First-principles data

At the WC level, 2H-ZnS shows a m_e* of 0.17 m0. Experimentally, it has an electron mass of 0.28 m_e (experimental value quoted from Madelung's 1992 compilation).